| Crystal | Symmetry | Case | Functional | Computed VBM–CBM gap [eV] | lab value |
|---|---|---|---|---|---|
| Pd3Pb2S2 | R-3m | uniaxially strained by -1% along [11-20] | DFT-PBEsol | 0.00 | - |
| rutile GeO2 | P42/mnm | - | GW (G0W0 from PBE) | 2.72 | band gap 4.68 eV (rutile, 10 K, optical absorption) |
| ordered In0.5Ga0.5P0.5As0.5 | R3m | (0001) biaxial strain, ε = -2.4% | DFT (LDA) | 0.00 | - |
| 1T-NbTe2 | P-3m1 | [1-100]–[0001] shear strain: +3.38% | optB88-vdW | 0.00 | unstrained NbTe2 (phase not stated): band gap 0 eV (metallic, no gap) |
| InGa3N3Sb | P3m1 | (0001) biaxial strain, ε = -2% | rev-vdW-DF2 | 0.00 | - |
| HfCoIr2Si4 | Pm | +3% biaxial (001) strain at constant perpendicular cell length | DFT-PBEsol | 0.00 | - |
| ordered GaTe0.125Se0.875 | P3m1 | (0001) biaxial strain, ε = -2.4% | PBE+D3(BJ) | 0.41 | - |
| Cs2TlGaCl3F3 | R3m | - | WC | 1.23 | - |
| SnBi2Te4 | I-4m2 | -0.5% uniaxial strain along [001] | DFT-PBE | 0.00 | - |
| ordered Si0.5Ge0.5 | Pmma | - | AM05 | 0.32 | Si0.5Ge0.5 (alloy, amorphous): optical gap 1.43 eV (film, hydrogenated a-Si,Ge:H, about 50 at.% Ge, magnetron sputtered, Tauc plot) |
| TiPtS4 | P2/m | - | PBE+D3(BJ) | 0.26 | - |
| Ti3Ta2Ru4Cu | P4mm | - | DFT-r2SCAN | 0.00 | - |
| 4H-SiC | P63mc | +1.6% biaxial strain in the (0001) plane | DFT-PBEsol | 2.06 | unstrained SiC (4H, P63mc): band gap 3.26 eV (below 5 K) |
| ordered CsTlBr1.5Cl1.5 | Fmm2 | uniaxially strained by +1.6% along [010] | DFT-r2SCAN | 0.95 | - |
| AuTe2I | Pmma | (010) biaxial strain, ε = +1.5% | DFT-PBEsol | 0.00 | - |
| Ga5AlAs6 | P-4m2 | at 6 GPa | MS2 | 1.46 | - |
| InGa5Te6 | - | sheet, +1.2% biaxial strain in its plane | PBE0@PBE | 2.70 | - |
| Fe4CoPt5 | P4/mmm | uniaxially strained by -0.75% along [100] | DFT-PBEsol | 0.00 | - |
| Fe3N | P6_322 | - | r²SCAN+rVV10 | 0.00 | - |
| MnZnCl2Br2 | C2/m | cell parameters taken from MnNiCl2Br2 | r²SCAN0 | 4.98 | - |
| cubic WO3 | - | (001) biaxial strain, ε = +3% | GW (G0W0 from PBEsol) | 0.77 | unstrained WO3 (P21/c): band gap 2.68 eV (bulk) |
| ordered Ta0.5Nb0.5P | Pmm2 | uniaxially strained by +0.5% along [100] | DFT-PBE | 0.00 | - |
| S | R-3m | - | PBE+D4 | 0.00 | S (Fddd): band gap 2.6 eV (300 K) |
| ZrTa3Nb4N8 | P3m1 | +0.75% biaxial strain in the (0001) plane | WC | 0.00 | - |
| ordered PtS0.5Se1.5 | P3m1 | uniaxially strained by +2.4% along [11-20] | optB88-vdW | 0.00 | - |
| BaCdSbF | P4/nmm | - | DFT-PBEsol | 0.25 | - |
| Na3As | P6_3/mmc | - | DFT (LDA) | 0.19 | - |
| MoTe2 | - | nanosheet | DFT (LDA) | 1.24 | - |
| ordered Ta0.5Nb0.5Fe2In | R-3m | - | DFT-PBE | 0.00 | - |
| Bi4O3Te3 | C2 | - | r²SCAN+D3(BJ)-ATM | 0.76 | - |
| ScInGa2O6 | P3m1 | (0001) biaxial strain, ε = +1% | GW (G0W0 from PBE) | 3.19 | - |
| ordered Ta0.5Nb0.5HfGe2 | Pmmm | cell parameters taken from TaHf2NbSi4 | DFT-PBEsol | 0.00 | - |